Q: What does PBE0 give for C substituting for N (site 5 of 6) in Ga2AlN3 in P3m1 (16.7% C) (remark: doubtful)?
A: The calculated widest gap in the density of states around EF is 1.208 eV, the total magnetization of the cell is 0.120 μ_B and the largest local magnetic moment (spin contribution) is 0.064 μ_B.
Experimentally, Ga2AlN3 (alloy, P63mc) has a band gap of 4.09 eV (film, photoluminescence peak).

Q: What does GGA-PBEsol give for Cd at the Ga position (CdGa) in ordered Sc₀.₅In₀.₂₅Ga₀.₂₅N in I4/mmm, No. 139 (1 in every 4 substituted)?
A: The calculated widest gap in the density of states around EF is 0.238 eV and the calculated E_LUMO − E_HOMO is 0.000 eV.

Task: estimate the PBE+D3(BJ) result for a neutral Te-site vacancy (VTe) (site 9 of 9) in BiSbTe₃ in P1, No. 1 (supercell of 30 atoms).
Answer: calculated widest gap in the density of states around EF 0.287 eV and calculated E_LUMO − E_HOMO 0.287 eV

Q: What does HSE06+D3(BJ)-ATM give for Ge at the Al position (GeAl) in LaYAl₂O₆ in R32, No. 155 (1 in every 8 substituted)?
A: The calculated widest gap in the density of states around EF is 5.929 eV and the calculated E_LUMO − E_HOMO is 0.000 eV.